compound, symmetry, system, measured, theory, remark, result
Co-Au-Sn compound Co4AuSn5, P4/mmm, on the lattice of Co4AuGa5, -, GGA-PBEsol, -, net magnetic moment μ 0.04 μB per atom
molybdenum cobalt platinum silicide MoCo2PtSi5, Cm, -, -, MACE-MPA-0 (machine-learned potential), -, V/N 14.6 Å^3/atom
PbMg4S3Se2, Imm2, -, -, r2SCAN+rVV10, -, V/N 26.0 Å^3/atom
PbSrPBr, R3m, -, -, vdW-DF-cx, -, effective mass of electrons 0.28 m0
ordered Ta0.25Nb0.75CoP, Pm, -, -, r²SCAN, -, unit cell dimension a 6.101 angstrom; lattice constant b 3.574 angstrom; lattice parameter c 6.908 angstrom; density ρ 9.034 g/cc; average nearest-neighbor distance 2.337 angstrom; interaxial angle β in the conventional cell 90.03 °
Pt3TiTeSe7, Cm, -, -, mBEEF, -, density of states within about 0.4 eV of the Fermi energy 0.160 states/eV per atom
Sc2PSb, P63/mmc, -, -, SCAN, -, ΔHf -1.34 eV atom⁻¹
francium hafnium hydride Fr2HfH6, P-3m1, -, -, GGA-PBEsol, -, Hill-averaged shear modulus GH 9.49 GPa; Young's modulus (Voigt–Reuss–Hill average) 23.44 GPa; c11 31.96 GPa; c12 11.03 GPa; c13 8.93 GPa
lead diiodide, -, "nanosheet, +0.5% biaxial strain in its plane", -, DFT-LDA, -, calculated bandgap energy 2.42 eV
YGeTaO6, P312, -, -, HSE, -, density ρ 6.672 g/cc; average nearest-neighbor distance 1.953 angstrom
cesium potassium palladium silicide CsKPdSi2, P-6m2, -, -, DFT-LDA, -, ΔHf 0.04 eV atom⁻¹
Nb2SbO7F, Cmmm, -1.5% biaxial strain in the (001) plane, -, HSE, -, V/N 11.5 Å^3/atom
InGa6N4As3, R3m, +1% biaxial strain in the (0001) plane, -, GGA-PBEsol, -, density of states within about 0.4 eV of the Fermi energy 0.116 states/eV per atom; E_strain 1.914 meV atom⁻¹; mean in-plane stress σ∥ (positive = tensile) 1.812 GPa
Li4PtO4, I4/m, -, -, GGA-PBEsol, doubtful: the cell is unstable against strain in DFT, Hill-averaged shear modulus GH 18.36 GPa; Young's modulus (Voigt–Reuss–Hill average) 48.63 GPa; c11 48.22 GPa; c12 33.55 GPa; c13 63.21 GPa; c33 136.0 GPa
Y-Fe-Al compound YFe2Al2, I4/mmm, -, -, HSE, doubtful: it relaxed to a cell whose proportions differ from the given one's by over 8%, ΔHf -0.06 eV atom⁻¹
Pt-Al compound Pt7Al, Fm-3m, +3% uniaxial strain along [111], -, DFT-LDA, "doubtful: the average over energy may be far from the value at the Fermi level itself, and can even change the other way", density of states within about 0.2 eV of the Fermi energy 1.094 states/eV per atom
HfZr2Li3, I4/mmm, -, -, r²SCAN, -, V/N 18.7 Å^3/atom
SbAs, Pmma, Pmma order with 67% unlike pairs, "SbAs (R3m): band gap = 0 eV (metallic, no gap)", HSE06+D3(BJ), -, calculated bandgap energy 0.00 eV
indium gallium sulfide InGaS3, P6_1, -, band gap = 2.73 eV (imaging spectroscopic ellipsometry), GGA-PBEsol, -, calculated bandgap energy 2.05 eV
BaVMnP2, I-4m2, -1.5% biaxial strain in the (001) plane, -, PBEsol+DMFT, -, largest persistent d-electron local moment in the paramagnet 1.595 Bohr magnetons; max. instantaneous d moment 2.446 Bohr magnetons; quasiparticle mass renormalization 3.023
ordered Zr1.5Ti1.5Ga, P-6m2, on the lattice of Zr3Ti3Sn2, -, r²SCAN, "doubtful: the average over energy may be far from the value at the Fermi level itself, and can even change the other way", density of states within about 0.2 eV of the Fermi energy 0.806 states/eV per atom
Hf2Sn3Se10, C2/m, "+1.5% biaxial strain in the (001) plane, other dimensions held", -, r2SCAN+D3(BJ), -, average nearest-neighbor distance 2.695 angstrom; shortest bond length from Se to its first coordination sphere 2.677 angstrom; maximum distance from Se to its first-shell neighbors 2.753 angstrom
KBaHgSb, P-43m, -, -, DFT-LDA, -, effective mass of electrons 0.31 m0
aluminum molybdenum carbide Al3MoC4, R-3m, -, -, r²SCAN, -, c33 445.6 GPa; c44 98.42 GPa; Poisson's ratio from the Hill-averaged bulk and shear moduli 0.298; longitudinal sound speed in the polycrystalline material 8.842 km s⁻¹; isotropic aggregate VS 4.744 km s⁻¹; θD from the mean sound velocity 737.9 K
thallium lanthanum indium chloride TlLaIn2Cl6, R3, -, -, TASK, -, calculated bandgap energy 4.03 eV
Rh-Ni-Cu-Al compound Rh3Ni3Cu2Al8, P4/mmm, -, -, PET-OMat-S (machine-learned potential), -, frequency of the lowest Γ-point optical mode (negative values denote imaginary frequencies) 91.65 cm⁻¹
Zn2SnSiAs4, I-4, -, -, optPBE-vdW, -, V/N 24.6 Å^3/atom
strontium pyroniobate, C2/m, -, -, GGA-PBEsol, -, θD from the mean sound velocity 309.7 K
Pt-Cu compound Pt7Cu, Fm-3m, at 10 GPa, -, vdW-DF-cx, -, density of states within about 0.2 eV of the Fermi energy 1.161 states/eV per atom
RhSeSO8, Cm, at 8 GPa, -, SCAN+rVV10, -, reflectance at 589 nm 13.69 %; refractive index n (λ = 589 nm) 2.146; imaginary refractive index (589 nm) 0.219; refractive index n (λ = 193 nm) 1.635; imaginary refractive index (193 nm) 0.788
MgZn6S6Se, R3m, at 1 GPa, -, HSE, -, calculated smallest direct gap 2.807 eV
Hf-Hg-Bi compound Hf6HgBi2, P-62m, -, -, DFT-LDA, doubtful: it includes the strain energy of another functional's geometry, ΔHf -0.14 eV atom⁻¹